{"compound": "BaHo2CuO5", "space_group": "Pnma", "method": "HSEsol", "remark": "4f levels left out", "theoretical band gap [eV]": 3.69}
{"compound": "cubic Laves phase CaAl2", "method": "PBE+D3", "bulk modulus B [GPa]": 61, "measured": "bulk modulus 47 GPa"}
{"compound": "α-pentatantalum trisilicide", "method": "r2SCAN", "formation energy per atom [eV per atom]": -0.67, "measured": "formation enthalpy -334.7 kJ/mol (298 K)"}
{"compound": "Be2C", "space_group": "Fm-3m", "method": "rVV10", "c33 [GPa]": 566, "c44 [GPa]": 198, "c66 [GPa]": 198}
{"compound": "hexagonal chromium monohydride", "space_group": "P63/mmc", "method": "BEEF-vdW", "c33 [GPa]": 459, "c44 [GPa]": 186, "c66 [GPa]": 132}
{"compound": "cubanite (CuFe2S3)", "space_group": "Pnma", "method": "vdW-DF-cx", "theoretical smallest direct gap [eV]": 0.18}
{"compound": "gallium antimonide-I", "system": "using the r2SCAN-rVV10 relaxed structure", "method": "RPA", "energy required to separate the solid into free neutral atoms [eV per atom]": 2.96, "measured": "cohesive energy 584 kJ/mol, or 3.03 eV per atom (zincblende, heat of atomization at 298 K, from thermochemical data)"}
{"compound": "L12 Fe3Pt", "space_group": "Pm-3m", "method": "r2SCAN+rVV10", "mean atomic volume [Å³/atom]": 13.0, "measured": "volume 14.49 Å³/atom (diffraction)"}
{"compound": "α-hafnium", "method": "MS2", "mean atomic volume [Å³/atom]": 21.6, "measured": "volume 22.38 Å³/atom (diffraction)"}
{"compound": "DyFeO3 orthoferrite", "method": "revPBE+D3", "length of lattice vector a [angstrom]": 5.635, "b-axis length [angstrom]": 7.595, "cell parameter along the c axis [angstrom]": 5.255, "measured": "a = 5.304, b = 5.598, c = 7.624 Å (orthorhombic perovskite, powder, 300 K, Pbnm setting, x-ray diffraction, on the paper's own axes)"}
{"compound": "zinc-blende boron nitride", "method": "optB88-vdW", "remark": "without LO-TO splitting", "highest-frequency Γ mode without LO–TO splitting [cm^-1]": 1023, "measured": "highest zone-centre phonon 1056 cm⁻¹ (zinc blende (cubic), Raman scattering)"}
{"compound": "cuprous chromite", "space_group": "R-3m", "method": "r2SCAN", "G (polycrystalline average) [GPa]": 59.8, "effective isotropic Poisson ratio": 0.346, "c11 [GPa]": 238, "c12 [GPa]": 84.1, "c33 [GPa]": 499, "c44 [GPa]": 31.8, "measured": "C11 242 GPa (experimental value quoted from Aktas et al.), C33 470 GPa (experimental value quoted from Aktas et al.)"}
{"compound": "FeB-type YNi", "method": "r2SCAN", "mean atomic volume [Å³/atom]": 20.1, "measured": "volume 20.34 Å³/atom (diffraction)"}
{"compound": "CsCl-type ScCu", "method": "BEEF-vdW", "mean atomic volume [Å³/atom]": 17.5, "measured": "volume 17.26 Å³/atom (diffraction)"}
{"compound": "lillianite (Pb3Bi2S6)", "method": "PBE", "theoretical band gap [eV]": 0.77}
{"compound": "BaFe2Se3", "space_group": "Pnma", "method": "HSEsol", "mean atomic volume [Å³/atom]": 24.7, "measured": "volume 24.50 Å³/atom (5 K, diffraction)"}
{"compound": "rubidium cobalt fluoride", "space_group": "Pm-3m", "method": "r2SCAN+D3", "formation energy per atom [eV per atom]": -2.62}
{"compound": "β-magnesium molybdate", "space_group": "C2/m", "method": "r2SCANh", "mean atomic volume [Å³/atom]": 13.3, "measured": "volume 13.23 Å³/atom (293 K, diffraction)"}
{"compound": "zinc-blende gallium arsenide", "space_group": "F-43m", "system": "structure from r2SCAN relaxation", "method": "G₀W₀@r2SCAN, plus r2SCAN's shift by spin-orbit coupling", "theoretical smallest direct gap [eV]": 1.35, "measured": "band gap 1.42 eV (sphalerite, 298 K)"}
{"compound": "hemimorphite (Zn4Si2O7(OH)2·H2O)", "method": "PBE", "length of lattice vector a [angstrom]": 8.538, "b-axis length [angstrom]": 10.846, "cell parameter along the c axis [angstrom]": 5.166, "measured": "a = 8.37, b = 10.722, c = 5.118 Å (orthorhombic hemimorphite, single crystal, single-crystal X-ray diffraction, on the paper's own axes)"}
{"compound": "rock-salt rubidium chloride", "method": "HSE06+D3", "zone-center TO phonon frequency [cm^-1]": 126, "measured": "zone-centre TO phonon 116 cm⁻¹ (infrared reflectivity oscillator fit)"}
{"compound": "L21 Co2MnSi", "method": "HSE06+D3", "length of lattice vector a [angstrom]": 5.529, "measured": "a = 5.654 Å (bulk)"}
{"compound": "ZnCr2Se4", "space_group": "Fd-3m", "method": "B3LYP", "length of lattice vector a [angstrom]": 10.706, "measured": "a = 10.498 Å (cubic spinel, 300 K, X-ray diffraction)"}
{"compound": "Lu5Sn3", "space_group": "P63/mcm", "method": "AM05", "length of lattice vector a [angstrom]": 8.660, "cell parameter along the c axis [angstrom]": 6.282}